According to DFT (r2SCAN), rhombohedral RbKGa₂H₈ [R3̄] has a mean Bader charge (Rb) of 0.85 e, a mean Bader charge (K) of 0.87 e, a mean Bader charge (Ga) of 1.03 e and a mean Bader charge (H) of -0.47 e.

According to DFT (r2SCAN), Au$_2$CaSi$_2$ [I4/mmm] has an elastic constant (C11) of 170 GPa, an elastic constant (C12) of 48.8 GPa, an elastic constant (C13) of 82.0 GPa, an elastic constant (C33) of 182 GPa, an elastic constant (C44) of 47.3 GPa and an elastic constant (C66) of 20.5 GPa.

According to r²SCAN+rVV10, RhI3 [R-3] has an electron mass (in the ab plane) of 2.8 m_e and an electron mass (along c) of 1.4 m_e.

At the DFT (r2SCAN) level, MoNbTaV [Imm2] shows a states at Fermi level with spin-orbit coupling of 0.96 per eV per atom.

At the r²SCAN+rVV10 level, Na3LaY2Se6 [C2/m] shows an electron mass (along b) of 0.52 m_e, an electron mass (at 6° from a) of 0.53 m_e and an electron mass (at 6° from the normal to the ab plane) of 0.66 m_e.

At the DFT (r2SCAN) level, Ba2La3Si7 [P-62m] shows a resistivity times mean free path along worst axis of 117 ×10⁻¹⁶ Ω m².

At the DFT (r2SCAN) level, Au$_3$GaSc$_4$ [R$\bar{3}$m] shows a mean interband ε2 from 800 to 2500 nm of 22.

At the DFT (r2SCAN) level, AlFe$_4$Zr [F$\bar{4}$3m] shows an interband ε2 (3 eV) of 17 and an interband ε2 (5 eV) of 10.

At the r²SCAN+rVV10 level, Ge13Sb13Te32 [P1] shows a states at Fermi level with spin-orbit coupling of 0.16 per eV per atom.

At the hybrid DFT (HSE06) level, manganese gallium sulfide (MnGa$_2$S$_4$) [Pm] shows a calculated band gap of 2.25 eV. In the lab, MnGa2S4 (I-4) shows a band gap of 3.75 eV (single crystal, along c, spectroscopic ellipsometry).

At the DFT (r2SCAN) level, YZr2Ga2 [P4/mbm] shows an electrons per atom (filled shells, Ga 4p) of 2.4 and a band centre from the Fermi level (filled shells, Ga 4p) of -1.99 eV.

According to DFT (r2SCAN), Pt$_6$SnTl [P4/mmm] has an interband ε2 (0.5 eV) of 15, an interband ε2 (0.75 eV) of 30, an interband ε2 (1 eV) of 35, an interband ε2 (1.25 eV) of 30, an interband ε2 (1.5 eV) of 44 and an interband ε2 (2 eV) of 42.